DFT results

We ran HSE06 hybrid DFT on Si substituting for Te in TeO3 (space group R-3c) (1 in 8) and found that its calculated maximum gap around the Fermi energy is 1.598 eV, its calculated E_LUMO − E_HOMO is 0.707 eV, its net μ_spin per cell is 2 μ_B and its highest spin moment of any atom is 0.296 μ_B. Experimentally, undoped TeO3 (VF3-type rhombohedral (phase I, beta-TeO3), R-3c) has a band gap of 3.25 eV (powder). When BiF3 (space group P-3c1) is calculated with HSE06 hybrid DFT, the calculated VBM–CBM gap is 6.8 eV. We ran EV93 on the (11-20) surface of AuCu3Sn2Bi2 (space group P3m1) (10.7 Å film) and found that its N(E) within ~0.2 eV of E_F is 0.391 states/eV per atom. We ran BEEF-vdW on a neutral Al-site vacancy in Ti7Al (space group Fm-3m) (Al-rich limit, 32-atom supercell) and found that its formation energy is 3.4 eV. We ran DFT-LDA on a neutral Sc-site vacancy (site 3 of 3) in Sc5O2 (space group P-1) (Sc-rich limit, 28-atom supercell) (remark: doubtful: it includes the strain energy of another functional's geometry) and found that its formation energy is 2.5 eV. When Zr5TaRu8Ga2 (space group P2/m) is calculated with DFT (PBEsol), the formation energy from the elements is -0.6 eV per atom. We ran vdW-DF3-opt1 on the (100) facet of AlB2P2As (space group C2) (thickness t = 5.1 Å) (remark: doubtful: it includes the strain energy of another functional's geometry) and found that its E_surf is 1.4 J/m^2. When AuCoF6 (space group P-1) is calculated with r2SCAN+rVV10, the formation energy from the elements is -1.7 eV per atom. We ran DFT (PBEsol) on the (311) facet of ScRh3 (space group Pm-3m) (thickness t = 7.0 Å) and found that its N(E) within ~0.2 eV of E_F is 1.159 states/eV per atom. We ran r2SCAN meta-GGA on Sr4PdAu7Sn2Ge6 (space group I-42m) and found that its volume per atom is 22 Å³/atom. When a neutral Ti-site vacancy (next to 6 N) in Ti3TaC2N2 (space group R-3m) (relative to the pure elements, supercell of 32 atoms) is calculated with PET-OMAD-S (machine-learned potential), the formation energy is 4.4 eV. We ran PBEsol+D3 on neutral interstitial Sr in Sr2Zn2Sb2O (space group P6_3/mmc) (relative to the pure elements, supercell of 42 atoms) (remark: doubtful: it includes the strain energy of another functional's geometry) and found that its formation energy is 1.0 eV. When a (111)-oriented film of Cu2P (slab thickness of about 12 Å) is calculated with HISS+SOC, the N(E) within ~0.2 eV of E_F is 0.317 states/eV per atom. We ran vdW-DF3-opt2 on a neutral Sb-site vacancy (site 1 of 7) in InGa6Sb7 (space group P1) (relative to the pure elements, supercell of 28 atoms) (remark: doubtful: it includes the strain energy of another functional's geometry) and found that its formation energy is 2.3 eV. We ran r2SCAN meta-GGA on the (100) facet of NiSi (space group Pmmn) (thickness t = 8.8 Å) and found that its workfunction is 4.9 eV. As measured, NiSi (Pnma) has a work function of 4.82 eV. We ran HSE06 hybrid DFT on a Zr atom occupying a Sc lattice site in MgScCrS4 (space group Imma) (on 1 of 4 sublattice sites) (remark: doubtful: the run may have ended in a false, metastable or unconverged electronic or spin state) and found that its energy of substitution is 1.5 eV. We ran r2SCAN meta-GGA on a neutral Sc vacancy in Sc2C3N6 (space group C2/m) (33-atom cell) and found that its average outward displacement of the defect's nearest neighbors is 0.212 Å and its maximum host-atom displacement is 0.350 Å. When a Ru atom occupying a Zn lattice site (site 3 of 3) in α-Zn3P2 (on 1 of 24 sublattice sites) is calculated with r2SCAN meta-GGA, the unit-cell edge length a is 8.016 Å, the lattice constant c is 11.23 Å, the average distance from the dopant site to its 3 nearest neighbors is 2.335 Å and the relative variation of the volume per atom is -1.328 %. When CoTiRhSe4 (space group Cm) is calculated with MACE-MPA-0 (machine-learned potential), the G_VRH is 32.96 GPa, the polycrystalline Young's modulus (Hill) is 86.74 GPa, the Poisson's ratio (Voigt–Reuss–Hill average) is 0.316, the aggregate compressional wave velocity V_P is 4.229 km s⁻¹, the transverse sound velocity v_t of the polycrystalline aggregate is 2.194 km s⁻¹ and the θ_D^el is 277.9 K. We ran r2SCAN meta-GGA on Y5Ir4Ni (space group P4/mmm) and found that its unit-cell edge length a is 3.359 Å, its lattice constant c is 17.54 Å, its D_calc is 10.67 g/cm3, its average nearest-neighbour interatomic distance is 2.945 Å and its closest atom–atom distance is 2.932 Å. When LaPd2Hg2 (space group Fmmm) is calculated with r2SCAN meta-GGA, the volume per atom is 22 Å³/atom. When Sr5Ge2Si (space group I4/mcm) is calculated with optB88-vdW, the N(E) within ~0.4 eV of E_F is 0.517 states/eV per atom. We ran DFT (PBEsol) on the (110) facet of MgHf2Ir3 (space group P4/mmm) (thickness t = 6.7 Å) (remark: doubtful) and found that its N(E) within ~0.2 eV of E_F is 0.574 states/eV per atom. When the (010) surface of Sc6Se5 (space group C2/m) (11.3 Å film) is calculated with r2SCAN meta-GGA, the workfunction is 3.4 eV.